{"compound": "WIr3", "space_group": "Pm-3m", "method": "r2SCAN", "remark": "without LO-TO splitting", "ω_max(Γ) [cm^-1]": 167}
{"compound": "AlInWO6", "space_group": "P312", "system": "+1% biaxial strain in the (10-10) plane", "method": "PBEsol", "remark": "without LO-TO splitting", "ω_max(Γ) [cm^-1]": 818}
{"compound": "AuInS2", "space_group": "P-4m2", "method": "PBEsol", "remark": "without LO-TO splitting", "ω_max(Γ) [cm^-1]": 287}
{"compound": "LiHfPdGa", "space_group": "F-43m", "method": "LDA", "remark": "without LO-TO splitting", "ω_max(Γ) [cm^-1]": 408}
{"compound": "Cr3N2", "space_group": "R-3m", "method": "PBEsol", "remark": "doubtful; without LO-TO splitting", "ω_max(Γ) [cm^-1]": 595}
{"compound": "Ta10VCr", "space_group": "C2/m", "method": "PBEsol", "remark": "without LO-TO splitting", "ω_max(Γ) [cm^-1]": 220}
{"compound": "Ba3SrAg4S6", "space_group": "Cm", "method": "HSE06", "remark": "without LO-TO splitting", "ω_max(Γ) [cm^-1]": 266}
{"compound": "TaPd", "space_group": "P4/nmm", "system": "-1.5% biaxial strain in the (001) plane", "method": "HSE06", "remark": "without LO-TO splitting", "ω_max(Γ) [cm^-1]": 211}
{"compound": "CuGa2AsTe2", "space_group": "I-4m2", "method": "PBEsol", "remark": "without LO-TO splitting", "ω_max(Γ) [cm^-1]": 245}
{"compound": "MgZnSe2", "space_group": "Pmn21", "system": "on the lattice of MgCdSe2", "method": "HSE06", "remark": "without LO-TO splitting", "ω_max(Γ) [cm^-1]": 262}
{"compound": "Na3MnH6", "space_group": "R-3", "system": "-3.6% biaxial strain in the (11-20) plane", "method": "PBEsol", "remark": "without LO-TO splitting", "ω_max(Γ) [cm^-1]": 1849}
{"compound": "CsScGeBr6", "space_group": "P312", "system": "+4.5% shear strain between [11-20] and [0001]", "method": "r2SCAN", "remark": "without LO-TO splitting", "ω_max(Γ) [cm^-1]": 254}
{"compound": "Na2CaSnSTe3", "space_group": "Cm", "method": "r2SCAN", "remark": "without LO-TO splitting", "ω_max(Γ) [cm^-1]": 315}
{"compound": "ScAlRh2", "space_group": "Fm-3m", "system": "on the lattice of ScZrRh2", "method": "r2SCAN", "remark": "without LO-TO splitting", "ω_max(Γ) [cm^-1]": 229}
{"compound": "AlAs", "space_group": "Pa-3", "system": "on the lattice of GaAs", "method": "GAM", "remark": "without LO-TO splitting", "ω_max(Γ) [cm^-1]": 333, "measured": "unstrained AlAs (zinc blende, F-43m): highest zone-centre phonon 363 cm⁻¹ (Raman)"}
{"compound": "D022 VPt3", "space_group": "I4/mmm", "system": "+1.5% uniaxial strain along [110], other dimensions held", "method": "r2SCAN", "remark": "without LO-TO splitting", "ω_max(Γ) [cm^-1]": 186}